{"compound": "Mg2PCl", "space_group": "P3m1", "method": "HSE", "calculated direct band gap [eV]": 2.576}
{"compound": "Na2PdH2", "space_group": "I4/mmm", "method": "GGA-PBEsol", "ρ × λ parallel to the c axis [10⁻¹⁶ Ω m²]": 551.5}
{"compound": "W6RhPt", "space_group": "P4/mmm", "system": "under biaxial strain of +2% in the (001) plane", "method": "r²SCAN", "strain perpendicular to the (001) plane [%]": -2.967}
{"compound": "Pb2AlNbO6", "space_group": "Pmm2", "method": "r²SCAN", "remark": "doubtful", "effective mass of electrons [m0]": 1.08}
{"compound": "MgGeN2", "space_group": "P3m1", "method": "GW (G₀W₀@PBE)", "calculated direct band gap [eV]": 1.300, "experimental value": "MgGeN2 (Pna21): band gap = 4.28 eV (film, optical transmittance)"}
{"compound": "RbK2Fe2O4", "space_group": "Fdd2", "method": "PBE+U", "lattice parameter a [angstrom]": 6.065, "b-axis lattice constant [angstrom]": 11.68, "unit-cell edge length c [angstrom]": 17.64}
{"compound": "Ta", "space_group": "Im-3m", "method": "r²SCAN", "bulk modulus [GPa]": 200, "experimental value": "bulk modulus = 200 GPa (300 K)"}
{"compound": "La3AlC", "space_group": "Pm-3m", "system": "+1.2% shear strain between [110] and [001]", "method": "GGA-PBEsol", "density of states within about 0.2 eV of the Fermi energy [states/eV per atom]": 0.792, "total energy per atom referenced to zero strain [meV/atom]": 0.402, "tangential stress [GPa]": 0.405}